rock-salt CaSe [Fm-3m]
functional: PET-OMat (a learned potential that was trained on PBE), at its own relaxed structure and not DFT's
volume: 26.6 Å³ per atom

Pb$_{3}$Bi(PO$_{4}$)$_{3}$ [#9]
functional: r2SCAN+D4
volume: 14.8 Å³ per atom

CeSi [#62]
functional: PBE+D3
volume: 22.3 Å³ per atom
measured: volume = 24.42 Å³/atom (diffraction)

Li$_{2}$EuGeS$_{4}$ [#121]
functional: vdW-DF3-opt2
volume: 20.0 Å³ per atom

Ga$_{4}$SnS$_{7}$ [#7]
functional: OFR2
volume: 23.0 Å³ per atom
measured: volume = 22.91 Å³/atom (293 K, diffraction)

δ-MoN [P63mc]
functional: BLYP
volume: 10.6 Å³ per atom
measured: volume = 10.01 Å³/atom (diffraction)

carlinite (Tl$_{2}$S)
functional: OFR2
volume: 28.9 Å³ per atom
measured: volume = 28.71 Å³/atom (diffraction)

1T-ZrS2 [P-3m1]
functional: rVV10
volume: 23.1 Å³ per atom

InSb
functional: r2SCAN
volume: 35.3 Å³ per atom
measured: volume = 33.98 Å³/atom (diffraction)

CaWO4 [I41/a]
functional: PBE+D3
volume: 13.1 Å³ per atom
measured: volume = 13.04 Å³/atom (298 K, diffraction)

orthorhombic IrSi
functional: optB88-vdW
volume: 14.7 Å³ per atom
measured: volume = 13.99 Å³/atom (diffraction)

Th3Si2 [P4/mbm]
functional: rev-vdW-DF2
volume: 25.3 Å³ per atom
measured: volume = 25.50 Å³/atom (diffraction)

MnGeAs$_{2}$ [#122]
functional: rev-vdW-DF2
volume: 23.2 Å³ per atom

hcp Ru [P63/mmc]
functional: rev-vdW-DF2
volume: 13.6 Å³ per atom
measured: volume = 13.55 Å³/atom (diffraction)

Zr$_{5}$Ge$_{3}$ [#193]
functional: LAK
volume: 20.6 Å³ per atom

chalcopyrite CdSiAs$_{2}$
functional: LAK
volume: 25.1 Å³ per atom

KSb$_{5}$S$_{8}$ [#7]
functional: HSE06
volume: 27.9 Å³ per atom

ZnCr2O4 [Fd-3m]
functional: r2SCAN+U, at 300 K with vibrations
volume: 10.4 Å³ per atom
measured: volume = 10.32 Å³/atom (298 K, diffraction)

Ce$_{7}$Ni$_{3}$ [#186]
functional: HSEsol
volume: 26.4 Å³ per atom

Ni$_{2}$SiO$_{4}$ spinel
functional: BLYP
volume: 9.9 Å³ per atom
measured: volume = 9.30 Å³/atom (293 K, diffraction)

LaPt [#63]
functional: r2SCAN
volume: 25.3 Å³ per atom

K$_{2}$Cd(CN)$_{4}$ [#227]
functional: LDA
volume: 22.0 Å³ per atom
measured: volume = 24.06 Å³/atom (diffraction)

rock-salt CaTe
functional: PBEsol
volume: 31.2 Å³ per atom
measured: volume = 31.93 Å³/atom (diffraction)

kesterite Cu2ZnGeS4
functional: B3LYP
volume: 19.9 Å³ per atom